Ga₄TeSe₂S in #156 was studied in PET-OMat-S+D3(BJ) (machine-learned potential), where its G_H equals 17.08 GPa, its Young's modulus (Voigt–Reuss–Hill average) equals 42.99 GPa, its elastic stiffness constant C11 equals 83.19 GPa, its elastic stiffness constant C12 equals 23.03 GPa, its elastic stiffness constant C13 equals 10.59 GPa and its elastic stiffness constant C33 equals 37.24 GPa. TaSiC₂ in #156 ((0001) plane strained biaxially by -1.5%) was studied in GGA-PBE, where its theoretical band gap E_g equals 0.00 eV. NiCoPt2 in Cmmm (-2% biaxial strain in the (010) plane) was studied in EAM (force field), where its volume per atom equals 12.6 Å^3/atom. Within RPBE, ScNi₅ in #191 (-1.6% [0001] uniaxial strain) is found to have a volume per atom of 13.2 Å^3/atom. When unstrained ScNi5 (P6/mmm) is measured, the volume is 12.34 Å³/atom (diffraction). Within GGA-PBE, CdBe₄Se₅ in #119 is found to have a directionally averaged hole effective mass (harmonic mean) of 0.445 m_e, a G_H of 39.01 GPa, a Young's modulus (Voigt–Reuss–Hill average) of 98.19 GPa, an elastic stiffness constant C11 of 126.4 GPa and an elastic stiffness constant C12 of 24.02 GPa. Within PET-OMAD-S (machine-learned potential), beta-Si₃N₄ in #176 (initial structure: P63/m) is found to have a formation energy per atom of -1.25 eV per atom. In experiments on it, the formation enthalpy is -828 kJ/mol (powder, 298.15 K, fluorine combustion calorimetry). calcite-type AlBO3 in R-3c was studied in GGA-PBEsol (remark: without LO-TO splitting), where its top zone-centre optical mode equals 1250 1/cm. Mo₄SeTe₇ in #156 was studied in GGA-PBE (remark: doubtful: it includes the strain energy of another functional's geometry), where its formation energy per atom equals -0.32 eV per atom. Ba₂TiTaO₆ in #123 ((110) plane strained biaxially by -3%) was studied in GGA-PBEsol, where its mean density of states in a window of roughly ±0.2 eV centred on E_F equals 0.208 states/eV per atom and its mean in-plane stress σ_∥ (positive = tensile) equals -13.27 GPa. Within PET-MAD-S 1.6 (machine-learned potential), trigonal PtBi₂ in #157 is found to have a volume per atom of 26.6 Å^3/atom. Experimentally, PtBi2 (Pa-3) has a volume of 25.08 Å³/atom (diffraction). Within r²SCAN, PtNiGeSi in Pmc21 (remark: doubtful: it includes the strain energy of another functional's geometry) is found to have a formation energy per atom of -0.44 eV per atom. Within PBE0@PBE, MgZn₂O₃ in #8 is found to have a theoretical band gap E_g of 3.86 eV. Experiment gives MgZn2O3 (alloy, P63mc) a band gap of 3.99 eV (film, optical transmission). A two-dimensional crystal of WMoSe₄ (biaxially strained in plane by +1%) was studied in LDA, where its CBM depth below vacuum equals 3.89 eV. Y2O2Te in I4/mmm was studied in GW (G₀W₀@PBE), where its theoretical band gap E_g equals 2.08 eV. Within PBE+D3(BJ), ZrCl₄ in #13 (-3% [100] uniaxial strain) is found to have a distance from Cl to its farthest first-shell neighbor of 2.682 Å and a strain averaged over the two transverse directions of 1.147 %. Within rSCAN, Cu₂GePBi in #99 is found to have a mean density of states in a window of roughly ±0.2 eV centred on E_F of 0.316 states/eV per atom.